Calculated properties

Q: What does r²SCAN+rVV10 give for rock-salt strontium monoxide (space group Fm3̄m, no. 225)?
A: The magnetic moment per atom is 0.00 Bohr magnetons per atom.

Task: estimate the r²SCAN+rVV10 result for orthorhombic KGe₂N₃ (space group Cmc2₁, no. 36).
Answer: volume per atom 13.0 Å³ per atom

Q: What does HSE06+D3 give for Cd4TeS3 (space group R3m)?
A: The calculated smallest direct band-gap energy Eg,dir is 0.71 eV, the calculated electronic band gap Eg with SOC included is 0.40 eV, the D_calc is 5.27 g/cm^3 and the energy above the convex hull of competing phases is 37 meV/atom.

Task: estimate the r²SCAN+rVV10, against HSE06's band edges result for Cr_Sn in orthorhombic MgSnAsP (space group I2₁2₁2₁, no. 24).
Answer: donor level below the CBM 1.71 eV, acceptor level above the VBM 1.09 eV and deepest defect level measured from the nearest band edge 0.62 eV

Q: What does the study of doping limits (r²SCAN+rVV10, against HSE06's band edges) give for orthorhombic BaIn₂Sb₄ (space group Pnma, no. 62)?
A: The E_CBM − E_pin for n-type doping is -0.089 eV and the EF − EV at the p-type doping limit is -0.36 eV.

Task: estimate the DFT-r2SCAN result for orthorhombic Ta₁₃W₃ (space group Amm2, no. 38).
Answer: bulk modulus K 218 GPa

Q: What does DFT-PBEsol give for α-Ti₂Se?
A: The enthalpy of formation is -0.93 eV/atom.

Q: What does DFT-r2SCAN give for Li2HgHfF8 (space group I-4)?
A: The single-particle level of the hole polaron measured from the VBM is 3.28 eV, the self-trapped hole (STH) binding energy is 1.41 eV and the hole polaron migration barrier is 0.635 eV.

Task: estimate the r²SCAN+U result for tetragonal CeMn₂Ge₄O₁₂ (space group P4/nbm, no. 125).
Answer: D_calc 5.08 g/cm^3 and energy above the convex hull of competing phases -1 meV/atom

Q: What does DFT-r2SCAN give for the (010) face of orthorhombic AgIn₅S₈ (space group Pmma, no. 51)?
A: The surface formation energy is 0.48 J/m^2.

Q: What does PBEsol ΔSCF, scaled to measurement give for calcium ferrite-type CaAl₂O₄?
A: The predicted lowest Ce³⁺ 4f → 5d excitation energy is 2.62 eV.

Task: estimate the DFT-r2SCAN result for Fe3Al2 (space group Fdd2).
Answer: magnetic moment per atom 1.46 Bohr magnetons per atom